With BEEF-vdW, we obtain for intermetallic NbMo5Pt2 in P-4m2 a density of states within about 0.2 eV of the Fermi level of 1.178 states/eV per atom.
Calculations on CaSO4 in Pmn21 with HSE06 yield a density of 2.834 g/cm³, a mean distance to the nearest neighbour of 1.608 Å, a lattice constant a of 6.808 Å, a lattice constant b of 4.849 Å, a lattice constant c of 4.832 Å and a mean distance from the Ca site to its 6 nearest neighbours of 2.414 Å. In experiments on CaSO4 (CaSO4 II (anhydrite), Cmcm), the density is 2.96 g/cm³.
With HSE06, we obtain for Cu2HgSnS2Se2 in Fmm2 a calculated band gap of 0.61 eV.
Calculations on Nb5W in C2/m with PBEsol (remark: without LO-TO splitting) yield a top optical phonon of 220 cm⁻¹.
With r²SCAN, we obtain for lead mercury telluride (PbHg3Te4) in P-43m a lowest optical phonon at the zone centre (negative if imaginary) of 10.29 cm⁻¹.
Calculations on SrSbAsO6 in P312 (on the lattice of BaSbAsO6) with DD-PBE0 yield a calculated band gap of 6.08 eV.
With LDA, we obtain for bismuth telluride (Bi2Te5) in C2/m (remark: without LO-TO splitting) a top optical phonon of 135 cm⁻¹.
Calculations on Y2Cl2IBr3 in P1 with r2SCAN+D3(BJ) (remark: doubtful) yield a mean electron mass of 1.38 electron masses.
Calculations on Hf3Mn2Pd in P4/mmm with r2SCAN-L yield a density of states within about 0.2 eV of the Fermi level of 0.477 states/eV per atom.
Calculations on copper gallium iodide (CuGaI4) in I-4 with r²SCAN yield a lowest optical phonon at the zone centre (negative if imaginary) of 38.66 cm⁻¹.
Calculations on intermetallic YTi2Ru3 in P4/mmm with PET-OMat-S (machine-learned potential) yield a shear modulus (Hill average) of 69.66 GPa, a Young's modulus (Hill average) of 183.0 GPa, an elastic constant C11 of 293.7 GPa, an elastic constant C12 of 95.49 GPa, an elastic constant C13 of 103.0 GPa and an elastic constant C33 of 280.8 GPa.
Calculations on Mg4ZnS3Se2 in Cm with HSE06 yield a highest zone-centre vibration of the computed cell of 360.0 cm⁻¹ and an energy of mixing from Zn5S3Se2 and Mg5S3Se2 in the Cm structure of 9.367 meV/atom.
Calculations on gallium aluminum arsenide (GaAl6As7) in I-4m2 with PET-OMat-S (machine-learned potential) yield a shear modulus (Hill average) of 39.92 GPa, a Young's modulus (Hill average) of 99.61 GPa, an elastic constant C11 of 126.4 GPa, an elastic constant C12 of 23.79 GPa, an elastic constant C13 of 47.31 GPa and an elastic constant C33 of 102.3 GPa.
Calculations on MgY2GeN4 in I-42m with PBEsol yield an energy of formation of -0.96 eV per atom.
With MACE-MPA-0 (machine-learned potential), we obtain for Hf2TiAl in P4/mmm a volume of 19.2 Å³ per atom.
With HSE06, we obtain for Sc2CF2 in P-3m1 a calculated smallest direct gap of 2.401 eV.
With MS0, we obtain for Pt4GeSi in P4/mmm a density of states within about 0.2 eV of the Fermi level of 0.262 states/eV per atom.
With SCAN, we obtain for intermetallic TiGaAl in P-6m2 a density of states within about 0.2 eV of the Fermi level of 0.834 states/eV per atom and a mean Fermi velocity of 2.955 10⁵ m/s.
Calculations on AlSc4Zr in P4/mmm with PBEsol yield an elastic constant C33 of 90.74 GPa, an elastic constant C44 of 62.49 GPa, a Drude plasma energy (mean over directions) of 2.848 eV, a Drude plasma energy (in the basal plane) of 3.082 eV, a Drude plasma energy (along c) of 2.309 eV and a resistivity times mean free path, ρλ (mean over directions) of 16.70 10⁻¹⁶ Ω m².
Calculations on LaYGaAl in F-43m with HSE12 yield a volume of 25.1 Å³ per atom.
With HSE06, we obtain for Pd2B in P63/mmc a volume of 12.4 Å³ per atom. Measurements on Pd2B (Pnnm) find a volume of 12.47 Å³/atom (diffraction).
With PBEsol, we obtain for Zn5S2Te3 in I-4m2 an elastic constant C13 of 47.71 GPa, an elastic constant C33 of 77.73 GPa, an elastic constant C44 of 35.20 GPa, a Poisson's ratio (Hill average) of 0.304, a longitudinal speed of sound in a polycrystal of 4.231 km/s and a transverse speed of sound in a polycrystal of 2.246 km/s.
With MN15, we obtain for magnesium beryllium zinc telluride (Mg2BeZn3Te6) in P3m1 a calculated smallest direct gap of 3.509 eV.
Calculations on cesium rubidium tin oxide (CsRbSn2O3) in R-3m (P = 6 GPa) with r2SCAN+rVV10 yield a volume of 20.9 Å³ per atom.
Calculations on Nb4Ni4SiGe3 in I4mm ([110] axis strained uniaxially by -0.75%) with r²SCAN yield a density of states within about 0.4 eV of the Fermi level of 0.691 states/eV per atom, an energy relative to the unstrained cell of 0.397 meV/atom and a uniaxial stress, positive in tension of -1.371 GPa.
With HSE06, we obtain for TiWS2Te2 in P-6m2 (+2% uniaxial deformation along [11-20], cell otherwise fixed) (remark: doubtful: the cells may be in different spin or electronic states, so their differences needn't come from the stated change) a net moment of 0.00 μB per atom.
With PBEsol, we obtain for rock-salt TiC ([111] axis strained uniaxially by -1%) a lowest optical phonon at the zone centre (negative if imaginary) of 537.3 cm⁻¹.
Calculations on Rb2CaCl2I2 in I4/mmm with HSE06+BSE yield a refractive index at 589 nm with excitons of 1.916.
Calculations on SrCa2Sb2 in P-3m1 with PET-OMAD-S (machine-learned potential) yield a bulk modulus of 31 GPa.
Calculations on cobalt manganese nickel boride (Co2MnNiB2) in Fmm2 (+0.75% shear deformation between [001] and [100]) with r²SCAN yield a mean distance to the nearest neighbour of 2.131 Å, a shortest distance from Ni to its first shell of neighbours of 2.153 Å and a longest distance from Ni to its first shell of neighbours of 2.714 Å.
With PBEsol+SOC, we obtain for intermetallic Ni5Li in P4/mmm a density of states within about 0.2 eV of the Fermi level of 1.377 states/eV per atom, a largest spin moment on one atom of 0.632 μB and a largest orbital moment on one atom, in size of 0.049 μB.
Calculations on sodium iridium fluoride (NaIrF6) in R-3 with optB88-vdW yield a density of states within about 0.2 eV of the Fermi level of 0.921 states/eV per atom, a spin polarisation near the Fermi level of -100 % and a largest spin moment on one atom of 1.241 μB.